First-principles data

r2SCAN+rVV10 gives monoclinic Y8As3I8 in P2/m an atomic volume of 32.7 Å^3/atom.
DFT (PBE) gives orthorhombic Li2N3Cl in Pmn21 an enthalpy of formation of -0.69 eV atom⁻¹.
DFT (PBE) predicts that cubic Rh2Y in Fd-3m has an atomic volume of 17.9 Å^3/atom. In the lab, Rh2Y (Fd-3m) shows a volume of 17.29 Å³/atom (diffraction).
r2SCAN+rVV10 gives monoclinic FeCuK2I6 in P21/c a calculated band gap of 0.24 eV.
r2SCAN meta-GGA predicts that monoclinic Li2TlC3N3 in Cm has an atomic volume of 17.7 Å^3/atom.
r2SCAN meta-GGA predicts that trigonal In2Cd2CaP4 in P-3m1 has an atomic volume of 24.5 Å^3/atom.
optB86b-vdW gives triclinic ordered Te4I0.5Br0.5 in P1 a calculated minimum vertical gap between the valence and conduction bands of 0.72 eV.
r2SCANh gives monoclinic Mn2Na2Cl7 in C2/m a calculated band gap of 0.82 eV.
r2SCAN+rVV10 gives Rb2AgRhCl6 in Fm-3m a magnetic moment per atom of 0.00 μB/atom.
r2SCAN meta-GGA predicts that monoclinic CaLiSbO4 in P2/c has a calculated band gap of 3.47 eV.
HSE06+D3 gives triclinic CrCs2P2 in P-1 an enthalpy of formation of -0.37 eV atom⁻¹.
r2SCAN meta-GGA predicts that ZnAs2 in I4122 has a magnetic moment per atom of 0.00 μB/atom.